Crystal  Space group  Case  Functional  Remark  Result  experiment
SrYF5  C2/c  -  DFT-r2SCAN  -  directionally averaged hole effective mass (harmonic mean) 2.417 mₑ  -
Mg2LuSbO6  R3  -  WC  -  directionally averaged hole effective mass (harmonic mean) 2.683 mₑ  -
CB₄Cl₆O  R3m  at p = 1.5 GPa  r2SCAN+D3(BJ)  doubtful  directionally averaged hole effective mass (harmonic mean) 5.654 mₑ  -
ZrCr₂MnO₈ (zirconium chromium manganese oxide)  Cm  -  DFT-r2SCAN  doubtful: the gap is so narrow that the bands may be inverted  directionally averaged hole effective mass (harmonic mean) 0.689 mₑ  -
C₄H₄O₂  P2₁  at p = 2 GPa  SOGGA11  doubtful  directionally averaged hole effective mass (harmonic mean) 3.253 mₑ  -
ordered AlP₀.₂As₀.₆Sb₀.₂  Imm2  -  DFT-r2SCAN  doubtful  directionally averaged hole effective mass (harmonic mean) 0.298 mₑ  -
Bi₂O₂Se  I4/mmm  uniaxial strain ∥ [100]: -0.8%  DFT-PBEsol  -  directionally averaged hole effective mass (harmonic mean) 0.460 mₑ; E_strain 0.489 meV atom⁻¹; σ_uniaxial (tensile > 0) -0.976 GPa  unstrained Bi2O2Se (I4/mmm): hole mass 2.41 m_e (single crystal, longitudinal, ARPES)
H4MnAs3NS6  R3  +2.25% biaxial strain in the (0001) plane  DFT-r2SCAN  doubtful  directionally averaged hole effective mass (harmonic mean) 2.256 mₑ  -
Sc₅CuSe₆S₂  R3m  -  DFT-r2SCAN  -  directionally averaged hole effective mass (harmonic mean) 0.920 mₑ  -
PdPbCl₆ (palladium lead chloride)  R3̄m  -  rev-vdW-DF2  -  directionally averaged hole effective mass (harmonic mean) 2.018 mₑ  -
gamma-WO₃  -  sheared by +4.5% between the [010] and [001] axes  HISS  -  directionally averaged hole effective mass (harmonic mean) 1.623 mₑ  -
ordered W₀.₂₅Mo₀.₇₅S₁.₅Se₀.₅  Imm2  sheared by +1.8% between the [001] and [100] axes  GFN1-xTB (tight binding)  doubtful: it relaxed to a cell whose proportions differ from the given one's by over 8%  directionally averaged hole effective mass (harmonic mean) 1.224 mₑ; E_strain 1.100 meV atom⁻¹; shear stress τ 1.087 GPa  -
BaMnAs₂O₈  C2/m  -  DFT-PBEsol  doubtful  directionally averaged hole effective mass (harmonic mean) 2.523 mₑ  -
ordered Mg₁.₅Zn₀.₅SnO₃  P4mm  at p = 6 GPa  r2SCAN+D3(BJ)  doubtful  directionally averaged hole effective mass (harmonic mean) 1.594 mₑ  -
Au₄CoSn₂S₇ (gold cobalt tin sulfide)  C2  -  mBEEF  not the ground state; doubtful  directionally averaged hole effective mass (harmonic mean) 2.231 mₑ  -
C₂Sb₂O₆S₂  C2/c  at p = 6 GPa  r2SCAN+D3(BJ)  -  directionally averaged hole effective mass (harmonic mean) 0.892 mₑ  -
ordered Mg₀.₅Zn₀.₅In₂O₄  Amm2  -  DFT-PBEsol  -  directionally averaged hole effective mass (harmonic mean) 1.723 mₑ; median optical transition energy E_med 6.940 eV  -
ordered Ba₀.₅Sr₀.₅Se₀.₇₅Te₀.₂₅  I4/mmm  at p = 8 GPa  DFT-PBEsol  doubtful  directionally averaged hole effective mass (harmonic mean) 0.315 mₑ  -
SnS₂ (tin sulfide)  R3̄m  at p = 4 GPa  DFT-r2SCAN  -  directionally averaged hole effective mass (harmonic mean) 0.615 mₑ  -
KSrAs (potassium strontium arsenide)  P4/nmm  -  DFT-r2SCAN  -  directionally averaged hole effective mass (harmonic mean) 0.950 mₑ; median optical transition energy E_med 3.773 eV  -
AgSc₂AsSe₂  I4̄m2  -  DFT-PBEsol  -  directionally averaged hole effective mass (harmonic mean) 0.857 mₑ; Hill-averaged shear modulus GH 6.48 GPa; VRH Young's modulus 18.72 GPa; elastic tensor component C11 73.65 GPa; elastic tensor component C12 52.50 GPa  -
ordered Mg₀.₅Zn₀.₅PbSe₂  I4̄  -  DFT-r2SCAN  -  directionally averaged hole effective mass (harmonic mean) 0.683 mₑ  -
V₄Co₅Sb₅ (vanadium cobalt antimonide)  I4̄  (100) biaxial strain, ε = +1%  DFT-r2SCAN  doubtful  directionally averaged hole effective mass (harmonic mean) 1.585 mₑ  -
half-Heusler TiPtGe  F4̄3m  under uniaxial strain of +1.5% in the [110] direction, other dimensions fixed  TASK  -  directionally averaged hole effective mass (harmonic mean) 0.621 mₑ  -
C4Cl6  C2/m  at 6 GPa  DFT (LDA)  -  directionally averaged hole effective mass (harmonic mean) 1.110 mₑ  -
Cs₂LiFeCl₆ (cesium lithium iron chloride)  Fm3̄m  -  DFT (LDA)  not the ground state; doubtful  directionally averaged hole effective mass (harmonic mean) 1.115 mₑ  -
Na2MgZrSeS3  Pm  -  DFT (LDA)  -  directionally averaged hole effective mass (harmonic mean) 0.586 mₑ  -
elpasolite Cs₂NaYBr₆  -  (001) biaxial strain, ε = +1.6%  BLYP  doubtful  directionally averaged hole effective mass (harmonic mean) 1.579 mₑ  -
CsTlSe (cesium thallium selenide)  P4/nmm  -  DFT-r2SCAN  doubtful  directionally averaged hole effective mass (harmonic mean) 1.450 mₑ  -
AgCNO  Pnnm  -  DFT-PBEsol  doubtful  directionally averaged hole effective mass (harmonic mean) 1.448 mₑ  -
Ta₂S₅ (tantalum sulfide)  C2/c  -  EV93  -  directionally averaged hole effective mass (harmonic mean) 0.508 mₑ  -
C₆H₅FN₂  P1̄  -  rVV10  doubtful  directionally averaged hole effective mass (harmonic mean) 4.404 mₑ  -